Computed values

| compound | symmetry | system | experiment | theory | remark | result |
|---|---|---|---|---|---|---|
| PtAgCu3 | #8 | - | - | DFT (PBE) | - | minimum distance from Pt to its nearest neighbors 2.577 Å; largest Pt–ligand distance in the first coordination shell 2.869 Å |
| SnSb2O6 | #146 | [11-20] axis strained uniaxially by +0.5% | - | DFT-LDA | doubtful | hole eff. mass (directional harmonic avg.) 2.328 m_0 |
| gamma-TiCu | #129 | external pressure of 10 GPa | TiCu (P4/nmm) at ambient pressure: volume = 14.22 Å³/atom (diffraction) | EAM (force field) | - | V/N 13.7 A^3/atom |
| Ti2RuIrO8 | #35 | [010] axis strained uniaxially by -1% | - | DFT (PBE) | - | D(E) averaged from about 0.4 eV below to about 0.4 eV above EF 0.431 states/eV per atom; spin polarization around the Fermi energy -1.92 %; maximum spin magnetic moment on a single atom 0.603 μB; E_strained − E_unstrained 1.161 meV/atom; uniaxial tensile stress (negative in compression) -3.140 GPa |
| NaCl-type cadmium(II) sulfide | - | - | CdS (F-43m): volume = 24.81 Å³/atom (diffraction) | DFT (PBEsol) | - | V/N 19.8 A^3/atom |
| Y7GaN8 | #187 | - | - | PET-OMAD-S (machine-learned potential) | - | polycrystalline shear modulus in the Voigt-Reuss-Hill approximation 45.70 GPa; Young's modulus (Voigt–Reuss–Hill average) 123.0 GPa; ν_VRH 0.346 |
| Ti2Ag | I4/mmm | at 1.5 GPa | - | SCAN | doubtful: the average over energy may be far from the value at the Fermi level itself, and can even change the other way | D(E) averaged from about 0.2 eV below to about 0.2 eV above EF 0.605 states/eV per atom |
| Hf2ZrSe6 | P-3m1 | +1.2% biaxial strain in the (0001) plane | - | PET-OMat-S+D3(BJ) (machine-learned potential) | - | E_strained − E_unstrained 2.982 meV/atom; mean in-plane stress (negative in compression) 1.596 GPa |
| Ca3Zr3In2N2 | #115 | - | - | PET-MAD-S 1.6 (machine-learned potential) | - | polycrystalline shear modulus in the Voigt-Reuss-Hill approximation 58.64 GPa; Young's modulus (Voigt–Reuss–Hill average) 143.4 GPa; stiffness matrix element C11 151.3 GPa; stiffness matrix element C12 51.06 GPa; stiffness matrix element C13 52.27 GPa; stiffness matrix element C33 163.1 GPa |
| Rb2MnHgF6 | #139 | - | - | r2SCAN meta-GGA | - | maximum spin magnetic moment on a single atom 4.530 μB |
| BN (boron nitride) | #187 | -2.4% equibiaxial strain in (0001) | - | r²SCAN+rVV10 | - | E_strained − E_unstrained 38.78 meV/atom; mean in-plane stress (negative in compression) -30.86 GPa |
| tetragonal SBT | - | external pressure of 2 GPa | - | DFT (PBEsol) | - | hole eff. mass (directional harmonic avg.) 1.482 m_0 |
| CaZrC4 | #10 | 67% unlike-species pairs, P-1 ordering | - | PET-OMat-S (machine-learned potential) | doubtful | V/N 12.9 A^3/atom |
| In2PAs | #115 | - | - | PET-OMAD-S+D3(BJ) (machine-learned potential) | - | V/N 26.0 A^3/atom |
| PdS (palladium(II) sulfide) | #131 | - | PdS (P42/m): optical gap = 1.6 eV (at an unstated temperature) | HSE06 hybrid DFT | - | calculated smallest valence-to-conduction band gap at the same k-point 1.136 eV |
| TiPO4 (titanium(III) orthophosphate) | #63 | -0.5% equibiaxial strain in (010) | - | PBE+U | doubtful | D(E) averaged from about 0.4 eV below to about 0.4 eV above EF 0.111 states/eV per atom |